First-principles data

cesium hexafluorostannate(IV) (Cs₂SnF₆) in Fm3̄m / DFT (r2SCAN) / lattice constant a: 9.168 Å / density: 4.298 g/cm³ / mean distance to the nearest neighbour: 2.259 Å
AlB₄Mn₃ in Pmmm, +1% isotropic strain within the (001) plane / DFT (PBEsol) / lattice constant a: 2.823 Å / lattice constant b: 2.946 Å / lattice constant c: 8.052 Å / density: 5.828 g/cm³ / mean distance to the nearest neighbour: 1.953 Å / shortest distance from B to its first shell of neighbours: 1.725 Å
pyrite-type MgSe₂ in Pa3̄ / r2SCAN+D3(BJ) / lattice constant a: 6.419 Å / density: 4.578 g/cm³ / mean distance to the nearest neighbour: 2.482 Å / shortest distance from Mg to another atom: 2.704 Å
rhodochrosite (MnCO3) in R-3c, -2% uniaxial strain along [0001] / DFT (r2SCAN) / lattice constant a: 4.799 Å / lattice constant c: 15.20 Å / density: 3.777 g/cm³ / mean distance to the nearest neighbour: 1.469 Å / shortest distance from O to its first shell of neighbours: 1.291 Å / longest distance from O to its first shell of neighbours: 1.291 Å [expt.: unstrained MnCO3 (calcite type (rhodochrosite), R-3c): a = 4.777, c = 15.664 Å (299 K, X-ray diffraction); unstrained MnCO3 (rhodochrosite, R-3c): density 3.7 g/cm³ (at STP)]
Al₂LaLuO₆ in P3̄m1 / hybrid DFT (HSE06) / lattice constant a: 3.552 Å / lattice constant c: 11.34 Å / density: 6.216 g/cm³ / mean distance to the nearest neighbour: 1.938 Å / shortest distance from La to its first shell of neighbours: 2.356 Å / longest distance from La to its first shell of neighbours: 2.356 Å
NiSn₄ in P3₁21 / DFT (r2SCAN) / lattice constant a: 6.768 Å / lattice constant c: 8.661 Å / density: 7.735 g/cm³ / mean distance to the nearest neighbour: 2.736 Å
Al₈Cu₄U in I4/mmm / DFT (PBEsol) / lattice constant a: 8.742 Å / lattice constant c: 5.063 Å / density: 6.078 g/cm³ / mean distance to the nearest neighbour: 2.612 Å [expt.: a = 8.763, c = 5.104 Å (CeMn4Al8 type), density 5.89 g/cm³ (CeMn4Al8 type, pycnometry)]
GeSn in Amm2, -0.5% uniaxial deformation along [100] / DFT (r2SCAN) / lattice constant a: 5.517 Å / lattice constant b: 10.68 Å / lattice constant c: 6.287 Å / density: 6.859 g/cm³ / mean distance to the nearest neighbour: 2.731 Å / shortest distance from Sn to its first shell of neighbours: 2.757 Å
Ag₃Gd₃GeSi₂ in P6̄2m / DFT (PBEsol) / lattice constant a: 7.009 Å / lattice constant c: 4.216 Å / density: 8.556 g/cm³ / mean distance to the nearest neighbour: 2.762 Å
stannite Cu₂SiTe₄Zn, +3% isotropic strain within the (110) plane / hybrid DFT (HSE06) / lattice constant a: 6.034 Å / lattice constant c: 12.34 Å / density: 5.412 g/cm³ / mean distance to the nearest neighbour: 2.593 Å / shortest distance from Te to its first shell of neighbours: 2.557 Å / longest distance from Te to its first shell of neighbours: 2.759 Å [expt.: unstrained Cu2SiTe4Zn (stannite, I-42m): a = 5.972, c = 11.797 Å (300 K), density 5.77 g/cm³ (300 K, X-ray)]
AgCuSe₆ in C2/m, +1% isotropic strain within the (100) plane / r2SCAN+rVV10 / lattice constant a: 14.44 Å / lattice constant b: 3.796 Å / lattice constant c: 7.293 Å / density: 5.429 g/cm³ / mean distance to the nearest neighbour: 2.384 Å / shortest distance from Ag to its first shell of neighbours: 2.629 Å
KScBi2O6 in R3, R3 order with 25% unlike pairs / hybrid DFT (HSE06) / lattice constant a: 5.811 Å / lattice constant c: 14.62 Å / density: 6.966 g/cm³ / mean distance to the nearest neighbour: 2.144 Å
Al₂CoPt in P2₁, +0.75% uniaxial deformation along [100] / DFT (PBEsol) / lattice constant a: 4.750 Å / lattice constant b: 4.738 Å / lattice constant c: 4.714 Å / density: 9.642 g/cm³ / mean distance to the nearest neighbour: 2.432 Å / shortest distance from Co to its first shell of neighbours: 2.410 Å
C7H5Br2NO2 in P-1, at 3 GPa / HSE06+D3 / lattice constant a: 4.125 Å / lattice constant b: 8.392 Å / lattice constant c: 11.17 Å / density: 2.708 g/cm³ / mean distance to the nearest neighbour: 1.233 Å / shortest distance from N to its first shell of neighbours: 1.277 Å [expt.: C7H5Br2NO2 (P-1): a = 4.259, b = 8.674, c = 12.083 Å (single crystal, 293 K, single-crystal X-ray diffraction, on the paper's own axes)]
C₄H₁₀F₄GeS₂ in P2₁/c / r2SCAN+D3(BJ) (remark: doubtful: two programs disagree under rVV10) / lattice constant a: 7.021 Å [expt.: a = 7.115, b = 11.182 Å (single crystal, 120 K, single-crystal X-ray diffraction, on the paper's own axes)]
PtS₂Se₂Ti in Pm / rev-vdW-DF2 / lattice constant a: 8.083 Å / lattice constant b: 3.558 Å / lattice constant c: 8.603 Å / density: 6.248 g/cm³ / mean distance to the nearest neighbour: 2.429 Å / β of the conventional cell: 92.74 °
AgBaFSe in P4/nmm / DFT (PBEsol) / lattice constant a: 4.302 Å / lattice constant c: 9.273 Å / density: 6.642 g/cm³ / mean distance to the nearest neighbour: 2.675 Å
BrF₂Na in R3̄m, -1.2% isotropic strain within the (0001) plane / hybrid DFT (HSE06) / lattice constant a: 3.742 Å / lattice constant c: 17.98 Å / density: 3.219 g/cm³ / mean distance to the nearest neighbour: 2.079 Å / shortest distance from Na to its first shell of neighbours: 2.390 Å / longest distance from Na to its first shell of neighbours: 2.390 Å
AuInPdZr in F4̄3m / DFT (r2SCAN) / lattice constant a: 6.678 Å / density: 11.36 g/cm³ / mean distance to the nearest neighbour: 2.892 Å
EuGe₄Hf₃Mn₄ in Pm / PBE+U / lattice constant a: 6.795 Å / lattice constant b: 3.899 Å / lattice constant c: 7.881 Å / β of the conventional cell: 91.30 °
CaCd₄Sr₅ in P4/mmm, -2% isotropic strain within the (001) plane / DFT (r2SCAN) / lattice constant a: 3.972 Å / lattice constant c: 22.37 Å / density: 4.366 g/cm³ / mean distance to the nearest neighbour: 3.505 Å / shortest distance from Ca to its first shell of neighbours: 3.972 Å / longest distance from Ca to its first shell of neighbours: 4.158 Å
AgCu in R-3m, +0.75% uniaxial strain along [0001] / DFT (r2SCAN) / lattice constant a: 2.772 Å / lattice constant c: 13.20 Å / density: 9.728 g/cm³ / mean distance to the nearest neighbour: 2.720 Å / shortest distance from Ag to its first shell of neighbours: 2.720 Å / longest distance from Ag to its first shell of neighbours: 2.772 Å [expt.: unstrained AgCu (amorphous): density 9.75 g/cm³ (metallic glass)]
BaBiCs in P4/nmm, 3 GPa / hybrid DFT (HSE06) (remark: doubtful: two programs disagree under PBEsol) / lattice constant a: 5.636 Å
CeIr₃ in R3̄m / DFT (r2SCAN) / lattice constant a: 5.296 Å / lattice constant c: 26.44 Å / density: 16.68 g/cm³ / mean distance to the nearest neighbour: 2.749 Å / shortest distance from Ir to its first shell of neighbours: 2.641 Å / longest distance from Ir to its first shell of neighbours: 3.428 Å [expt.: a = 5.295, c = 26.219 Å (rhombohedral PuNi3 type, hexagonal setting, diffraction)]